Computed values

t-zirconium(IV) oxide; GGA-PBEsol; V/N: 11.1 A^3/atom [experimental value: volume 11.16 Å³/atom (diffraction)]
L12 PbPd₃; DFT-LDA; calculated energy gap: 0.00 eV
SnGe (space group Pmma), (001) surface, d_slab = 18.8 Å, hydrogen termination; GGA-PBE; distance between the slab's top and bottom atomic planes, not counting H: 16.88 Å; closest contact distance among atoms other than hydrogen: 2.577 Å
rock-salt HfN (space group Fm-3m), (001) surface, 6.7 Å film; SevenNet-l3i5 (machine-learned potential); specific surface energy: 1.38 J/m^2
InScY₂N₄ (space group C2/m); r²SCAN; electron effective mass: 0.36 m0
InScYN₃ (space group Imm2); PBE0; calculated energy gap: 2.96 eV
rhombohedral elemental bismuth, (112̄0) surface, 11.5 Å thick film; GGA-PBE (remark: doubtful); density of states N(E) averaged over approximately EF ± 0.2 eV: 0.117 states/eV per atom
Sc₂Ge₂Se₅ (space group P3̄m1), 2D sheet, thickness of 2 layers; HSE; conduction band minimum below the vacuum level: 4.97 eV
GeSi₂ (space group P3m1), (112̄0) surface, d_slab = 7.9 Å, hydrogen termination; HSEsol; ionization potential: 5.12 eV
calcium metavanadate (space group C2/m), (110) surface, 3.5 Å thick film; GGA-PBE; specific surface energy: 0.33 J/m^2
Ga2TeSe, sheet; DFT-LDA; calculated energy gap: 1.22 eV
MnSbS₂Br (space group C2/m); GGA-PBE (remark: doubtful: it includes the strain energy of another functional's geometry); heat of formation: -0.57 eV/atom
MgSiO3 (space group R3c), neutral Mg vacancy, 40-atom cell; PBE0; calculated largest spacing between adjacent energy levels near the Fermi level: 6.285 eV; calculated energy separation between the highest filled and lowest empty states: 0.905 eV; total spin moment ms of the cell: 2 μ_B; maximum local spin moment: 0.298 μ_B [experimental value: undoped MgSiO3 (enstatite, Pbca): band gap 8.8 eV (300 K, normal-incidence specular reflectance)]
disodium tetrasulfide (space group I4̄2d), neutral S vacancy (2-fold site), sodium-rich, 24 atoms/cell; SevenNet-0 (machine-learned potential); formation energy E_f: -0.64 eV
GaInS₂ (space group Pmn2₁), (100) surface, 3.8 Å thick film; rev-vdW-DF2; conduction band minimum below the vacuum level: 4.44 eV
VTa₂C₃ (space group P3̄m1), (101̄0) surface, 8.1 Å thick film; vdW-DF-C09 (remark: doubtful: it includes the strain energy of another functional's geometry); specific surface energy: 3.90 J/m^2
Nb₂TaAsP₂ (space group Cm); MACE-MPA-0 (machine-learned potential); heat of formation: -0.83 eV/atom
AlB₃N₂P₂ (space group Cm), (010) surface, 7.6 Å thick film; r²SCAN; ⟨dNN⟩: 1.673 Å; film thickness measured between the outermost atomic centers: 6.742 Å; smallest interatomic separation: 1.433 Å
Zn₃CdS₂Se₂ (space group P3m1); HSE06@PBE; calculated largest spacing between adjacent energy levels near the Fermi level: 1.749 eV; calculated energy separation between the highest filled and lowest empty states: 1.749 eV
hafnium titanate (space group I4̄m2), (100) surface, 3.9 Å thick film; GGA-PBEsol; specific surface energy: 0.74 J/m^2
silver plumbite (space group C2/c), N at the O position, N doping level: 25%; GGA-PBE (remark: doubtful: the moment doesn't fit the electron count, so bands are partly filled on this k-mesh); total spin moment ms of the cell: 0.707 μ_B; maximum local spin moment: 0.238 μ_B
PbNa₆O₅ (space group I4mm), (100) surface, 11.7 Å thick film; HSE; calculated energy gap: 0.83 eV
MoWB₄ (space group R3m), neutral B vacancy (site 3 of 4), supercell of 24 atoms; PW91; density of states N(E) averaged over approximately EF ± 0.4 eV: 0.281 states/eV per atom
W₂ZnCdO₈ (space group P2), F at the O position (site 2 of 4), F doping level: 6.25%; GGA-PBEsol (remark: doubtful: the moment doesn't fit the electron count, so bands are partly filled on this k-mesh); calculated largest spacing between adjacent energy levels near the Fermi level: 2.923 eV; calculated energy separation between the highest filled and lowest empty states: 0.000 eV